With DFT-HSE06, we obtain for tetragonal ordered In0.75Al0.25P in I-42m a calculated energy gap of 2.00 eV. In experiments on In0.75Al0.25P (alloy, P63mc), the band gap is 2.05 eV (nanostructure, 300 K, cathodoluminescence).
With r²SCAN+rVV10, we obtain for RbLa2Ag3Te8 in P4mm an enthalpy of formation of -0.89 eV/atom.
Calculations on tetragonal SnHg2SiAs4 in I-4 (temperature: 300) with Boltzmann equation in the hybrid HSE06 (remark: without scattering by electrons, k-mesh untested) yield an average κL at 300 K (HSE06, BTE) of 1.35 W/(m·K), a min. principal κL (300 K, BTE, HSE06) of 1.25 W/(m·K) and a lattice thermal conductivity anisotropy ratio κ_max/κ_min at 300 K (BTE, HSE06) of 1.13.
With G₀W₀@r²SCAN (with r²SCAN's spin-orbit coupling added), we obtain for RbHg2Br5 in P21/m a calculated minimum direct band gap (G0W0+SOC) of 3.87 eV and a calculated energy difference between the lowest direct and fundamental quasiparticle gaps (G₀W₀ including spin–orbit coupling) of 0.00 eV.
Calculations on the (100) surface of TlNbTeO6 in Ima2 with DFT-r2SCAN yield a surface energy σ of 1.00 J m⁻².
Calculations on cubic AlCa3 in Pm-3m with G₀W₀@r²SCAN yield a hot-electron lifetime at 2 eV (G0W0) of 3.9 fs, an electron IMFP at 2 eV (G0W0) of 1.1 nm, an electron IMFP at 5 eV (G0W0) of 0.3 nm, a quasihole lifetime at 2 eV from one-shot GW of 1.3 fs and a G0W0 hole inelastic mean free path at 2 eV of 0.6 nm.
With DFT-r2SCAN, we obtain for the (51-2) surface plane of monoclinic Ga7Au4Y3 in C2/m a surface energy σ of 1.00 J m⁻².
Calculations on tetragonal InZnAgSe3 in I-42d with r²SCAN+rVV10 yield a G-modulus of 17 GPa and a Young's modulus of 46 GPa.
With DFT-r2SCAN, we obtain for the (112) surface of Sr2Cu2In in Immm a surface energy σ of 0.67 J m⁻².
With DFT-r2SCAN, we obtain for rhombohedral La4GeAsTe2 in R-3m a color coordinate difference a* − b* of -5.0.
Calculations on NaCd2InTe4 in I-42m with PBEsol, with HSE06's band energies yield a relative contribution of acoustic phonons to the resistivity for conduction electrons, to the nearest 5 per cent of 0.00 %, an electron momentum scattering time of 54 fs, an electron mobility along the highest-mobility axis (full matrix elements) of 660 cm² V⁻¹ s⁻¹, an absolute value of the Seebeck coefficient S at n = 10¹⁸ cm⁻³ (n-type, same model) of 240 μV K⁻¹, an n-type density-of-states effective mass from HSE06 bands of 0.14 m0 and an ab-plane electron mobility μe for tetragonal, trigonal or hexagonal symmetry of 630 cm² V⁻¹ s⁻¹.
Calculations on Mg3NiO4 in Pm-3m with r²SCAN+U with independent particles and r²SCAN+U's gap, at 589 nm yield a birefringence at 589 nm (if below the direct band gap) of 0.000 and a n at 589 nm (for ħω < direct Eg) of 1.94.
Calculations on triclinic InZn3AgS5 in P1 with perturbation theory (r²SCAN) yield an AMSET input high-frequency relative permittivity of 5.8.
Calculations on orthorhombic Na2GeO3 in Cmc21 with r²SCAN with the gap of HSE06, with independent particles yield a thin-film extinction coefficient (k) at λ = 193 nm of 0.26 and a film refractive index at 193 nm of 1.87.
With DFT-r2SCAN, we obtain for Pt5ZnGe in P4/mmm an rms Fermi velocity of 5.31 10⁵ m/s, an a-axis plasma frequency of 5.50 eV, an intraband plasma frequency for b-axis polarisation of 5.50 eV and a plasma frequency for light polarized along c of 4.79 eV.
With r²SCAN+rVV10, we obtain for the (013) surface of Li3Cd2In3 in Immm a surface energy σ of 0.74 J m⁻².